Simulation summary

PtAu2 (I4/mmm) was studied in r²SCAN, where its formation energy equals 0.0 eV per atom.

Within r2SCAN+rVV10, monoclinic K4PdAuH8 (C2/m, monoclinic) is found to have a formation energy of -0.3 eV per atom.

Within r²SCAN, cubic LiRuAl2 (Fm-3m, cubic) is found to have a formation energy of -0.5 eV per atom.

Within r2SCAN+rVV10, monoclinic CdSbS2Br (C2/m, monoclinic) is found to have a formation energy of -0.7 eV per atom.

Within r²SCAN, tetragonal Nb5Ga3 (I4/mcm, tetragonal) is found to have a formation energy of -0.4 eV per atom. Measurements on it find a formation enthalpy of -212 kJ/mol (powder, high-temperature direct synthesis calorimetry).

Within r²SCAN, rhombohedral NaZn3ScS5 (R3m, rhombohedral) is found to have a formation energy of -1.4 eV per atom.

rhombohedral CaMgGaP2 (R-3m, rhombohedral) was studied in r2SCAN+rVV10, where its formation energy equals -0.9 eV per atom.

Within r2SCAN+rVV10, PbZn5P2Br6 (Pm) is found to have a formation energy of -0.7 eV per atom.